Simulation summary

At the DFT-LDA level, NbW2S6 (space group Cm) (remark: doubtful: it includes the strain energy of another functional's geometry) shows a heat of formation of -1.19 eV per atom.
According to GGA-PBE, wurtzite zinc monosulfide(11$\bar{2}$0) surface (7.7 Å film) has a CBM depth below vacuum of 3.59 eV. Measurements on ZnS (cubic, F-43m) find an electron affinity of 3.9 eV (298 K).
According to GGA-PBE, monoclinic Li$_{2}$VO$_{3}$(010) surface (space group No. 9) (8.5 Å film) has an E$_{surf}$ of 0.83 J/m^2.
At the GGA-PBE level, a (11-20) film of ScAlN2 (about 8 Å thick ({110} on the underlying cubic axes), with In for the outermost Al) shows a computed E$_{g}$ of 0.30 eV.
At the PBE+D3(BJ) level, a sheet of monoclinic Cd$_{2}$ZnCl$_{6}$ (space group No. 12) (2 layers) shows a m$_{e}$* of 0.40 mₑ.
At the GGA-PBE level, rhombohedral ordered Ge$_{2}$Sn$_{0.5}$Si$_{0.5}$N$_{4}$ (space group No. 160) shows a hole effective mass (harmonic mean over directions) of 0.726 mₑ.
At the GGA-PBEsol level, Si$_\text{Ni}$ (q = 0) in orthorhombic CoNi$_{2}$Si$_{6}$ (space group No. 71) (36-atom cell) shows an electronic DOS in a window of about ±0.4 eV centered on the Fermi energy of 0.257 states/eV per atom.
According to GGA-PBE, epsilon-AuSn$_{2}$(100) surface (6.9 Å film) has a workfunction of 4.07 eV.
At the rev-vdW-DF2 level, Nb substituting for Sn in SnZrS2Se2 (space group P3m1) (1 in 4) (remark: doubtful: the moment doesn't fit the electron count, so bands are partly filled on this k-mesh) shows a computed E$_{LUMO}$ − E$_{HOMO}$ of 0.000 eV.
According to LAK, a sheet of ordered InTe$_{0.75}$S$_{0.25}$ has a computed E$_{g}$ of 1.76 eV.
At the r²SCAN level, H$_\text{i}$ (q = 0) in tetragonal WReO$_{6}$ (space group No. 123) (32-atom cell) shows an electronic DOS in a window of about ±0.4 eV centered on the Fermi energy of 0.191 states/eV per atom.
According to r²SCAN, cubic Y$_{2}$Ru$_{2}$O$_{7}$ (yttrium ruthenate) (space group No. 227) has an electronic DOS in a window of about ±0.4 eV centered on the Fermi energy of 0.233 states/eV per atom, a spin polarization near the Fermi level of -98.28 % and a maximum local spin moment of 1.219 Bohr magnetons. In experiments on it, the ordered moment is 1.36 μB (cubic pyrochlore, for Ru, neutron powder diffraction).